SnTiZr (I4/mmm) / PET-OMat-S (machine-learned potential) / compression modulus 106 GPa
CuAuBa₂As₂(112̄0) surface (P6̄m2), 8.8 Å thick film / PET-MAD-S 1.6 (machine-learned potential) / E_surf 0.67 J/m2
ZnHgCd₂S₄ (P1), neutral interstitial F (Fᵢ), 32 atoms per supercell, pure elements as reference / PBEsol / E_f -1.42 eV
CrV₂B₆(101̄0) surface (P6/mmm), 8.9 Å thick film / PBEsol / magnetization M 0.00 μ_B/atom
austenite (Fe), Co on a lattice site (Co(Fe)), with 6.25% cobalt / OFR2 / average DOS within approximately ±0.4 eV of the Fermi level 1.098 states/eV per atom / spin polarization near the Fermi level -59.11 % / net magnetic moment of the simulation cell (spin only) 40.89 Bohr magnetons / largest local spin magnetic moment μ_spin 2.627 Bohr magnetons
NbCo3Al2 (P4/mmm), Cd substituting for Al, 1 in 8 / AM05 / average DOS within approximately ±0.4 eV of the Fermi level 0.740 states/eV per atom
WVGe₄ (P4/mmm) / PET-OMat-S (machine-learned potential) / volume per atom 15.2 Å3/atom
NiP₂ (Pnnm), Ni-site Pt (Pt(Ni)), 1 in every 8 substituted / PBEsol / average DOS within approximately ±0.4 eV of the Fermi level 0.227 states/eV per atom
Al₂In₂AsSb₃ (P1) / PBEsol (remark: without LO-TO splitting) / maximum zone-center phonon frequency (no LO-TO splitting) 316 cm⁻¹
Ni₃Y₂(110) surface (Cmce), 4.4 Å thick film / r²SCAN / work function Φ 3.20 eV
Al₃NiIr₂Ti₃ (P6̄2m), neutral Ti vacancy (V(Ti)), 27 atoms per supercell / HSE06 / average DOS within approximately ±0.4 eV of the Fermi level 0.421 states/eV per atom
MoTi₂Sb(110) surface (P4/mmm), 7.2 Å thick film / HSE06 / work function Φ 4.38 eV
PbCd2STe2 (P3m1) / HSE06 / volume per atom 35.7 Å3/atom
HfIrGe (Pnma), (100) surface, 6.5 Å film / PBEsol / average DOS within approximately ±0.2 eV of the Fermi level 0.666 states/eV per atom
InIrO₄ (P2₁/c) / TASK / average DOS within approximately ±0.4 eV of the Fermi level 0.490 states/eV per atom
Sn₆Nb₆Ca (P6/mmm), Sn-site Pb (Pb(Sn)) (site 2 of 3), 1 in every 18 substituted / r²SCAN / energy of substitution 0.49 eV
RhGa (P213) / PET-OMAD-S+D3(BJ) (machine-learned potential) / volume per atom 13.4 Å3/atom [observed: RhGa (Pm-3m): volume 13.55 Å³/atom (diffraction)]
MnYGe (Pnma), Mn-site Mo (Mo(Mn)), 1 in every 8 substituted / PBEsol / energy of substitution 0.49 eV
Nb₂La₂O₅S₂ (I4/mmm) / r2SCAN+D3(BJ)-ATM / formation energy from the elements -2.91 eV atom⁻¹
Ba3SnN (P63/mmc) / r²SCAN / formation energy from the elements -0.73 eV atom⁻¹
Ca3Pd4Sn2 (C2/m), (010) surface, 9.0 Å film / r²SCAN (remark: doubtful) / average DOS within approximately ±0.2 eV of the Fermi level 0.574 states/eV per atom
Ni₃IrCo₂GeSi₅ (Pmm2) / SCAN+rVV10 (remark: doubtful: it includes the strain energy of another functional's geometry) / formation energy from the elements -0.37 eV atom⁻¹
In₂AuCa (Cmcm) / MACE-MPA-0 (machine-learned potential) / volume per atom 24.5 Å3/atom [observed: volume 23.29 Å³/atom (diffraction)]
PtN₂(001) surface (Pa3̄), 7.2 Å thick film / HLE17 (remark: doubtful: the gap is so narrow that the bands may be crossed or inverted) / theoretical Eg 0.13 eV